Computed values

compound  space group  system  experiment  functional  result
alpha-SnS  -  +2.4% biaxial strain in the (010) plane  unstrained SnS (Pnma): volume 24.54 Å³/atom (diffraction)  PET-OMat-S (machine-learned potential)  V/N 26.5 Å³/atom
In₆NP₄As  P3m1  at 0.5 GPa  -  PET-OMat-S (machine-learned potential)  lowest q = 0 optical phonon frequency ν_opt (minus sign if imaginary) 30.26 cm-1